First-principles data

Calculations on ScYCe2O6 in P2_1/c with r²SCAN yield a net magnetic moment μ of 0.2 μB per atom.
With r²SCAN, we obtain for Ti2LiS4 in P-3m1 a calculated density of 3.09 g/cm³, an energy above the convex hull of competing phases of 25 meV per atom, a crystal binding energy relative to isolated atoms of 4.83 eV atom⁻¹ and a N(EF) of 0.37 per eV per atom.
With r²SCAN, we obtain for YNbO4 in I41/amd a volume of 15 Å3/atom. In experiments on YNbO4 (C2/c), the volume is 12.36 Å³/atom (diffraction).
With r²SCAN, we obtain for Au2KRb3Sb2 in Pm a net magnetic moment μ of 0.0 μB per atom.
With HSE, we obtain for ordered HfBr1.5Cl1.5 in P-62m a calculated bandgap of 0.0 eV.
Calculations on simmonsite (AlLiNa2F6) with PBE0 yield a calculated bandgap of 10.6 eV.
Calculations on PtPd2FeMn in I4_1/amd with r²SCAN yield a ΔHf of -0.4 eV atom⁻¹.
With GGA-PBE, we obtain for TiCl3 in P6_3/mcm a calculated density of 2.04 g/cm³, an energy above the convex hull of competing phases of -51 meV per atom and a crystal binding energy relative to isolated atoms of 4.07 eV atom⁻¹. Experimentally, TiCl3 (phase not stated) has a density of 2.71 g/cm³ and a cohesive energy of 3.93 eV per atom (heats of formation).
With r²SCAN, we obtain for Tc4Cu3O12 in Im-3 a G of 105 GPa and a Young's modulus of elasticity of 274 GPa.
With r²SCAN+U, we obtain for TcFe2MnO6 in Pc a maximum magnetic moment on an individual atom of 4.01 μ_B, a magnetic polarization J of 0.00 T and a magnetic energy difference ΔE = E_other − EFM (lowest-energy other order) of -234 meV per magnetic atom.
Calculations on VMnKO4 in I-4 with r²SCAN+U yield a maximum magnetic moment on an individual atom of 3.99 μ_B, a magnetic polarization J of 0.00 T and a magnetic energy difference ΔE = E_other − EFM (lowest-energy other order) of -5.4 meV per magnetic atom.
With r²SCAN, we obtain for Sc6TeO12 in R-3 a net magnetic moment μ of 0.0 μB per atom.